Within GGA-PBE, orthorhombic perovskite lanthanum manganite is found to have a volume of 12.3 Å³ per atom. As measured, LaMnO3 (Pnma) has a volume of 12.14 Å³/atom (diffraction).
Within r2SCAN+U, Co4Cs3O8 in P2 is found to have a density of 4.47 g/cm³ and an energy above competing phases of 60 meV/atom.
TiLa2O4 in I4/mmm was studied in r²SCAN, where its largest atomic moment equals 0.66 μB, its magnetisation equals 0.00 T, its size of the spin polarisation at Fermi level equals 0.0 % and its lead of parallel spins over the best other order equals -10 meV per magnetic atom.
CuCl4 in P21/c was studied in r²SCAN, where its calculated least direct gap equals 1.18 eV.
Ba2Ca5Ir3N8 in P4mm was studied in r²SCAN, where its calculated band gap equals 0.00 eV.
Within GGA-PBE, RbMnO4 (rubidium permanganate) in I41/a is found to have a net magnetic moment of 0.00 μB per atom.
Within r2SCAN+U, Pa4CoY2O14 in C2/m is found to have a formation energy of -3.79 eV per atom.
Within r2SCAN+U, NiFe2O2F4 in P42/mnm is found to have a formation energy of -2.12 eV per atom.
Cu2Mn2OTe2 in I4/mmm was studied in r²SCAN, where its calculated band gap equals 0.47 eV.
Within r²SCAN, KTcF6 in R-3m is found to have a calculated least direct gap of 0.27 eV.
Within r²SCAN, V3LiO6 in R3 is found to have a density of 4.45 g/cm³, a cohesive energy of 5.87 eV/atom and a states at Fermi level of 0.429 per eV per atom.
U3MnSb5 in P63/mcm was studied in r²SCAN, where its density equals 9.90 g/cm³, its energy above competing phases equals -37 meV/atom, its cohesive energy equals 4.19 eV/atom and its states at Fermi level equals 0.53 per eV per atom.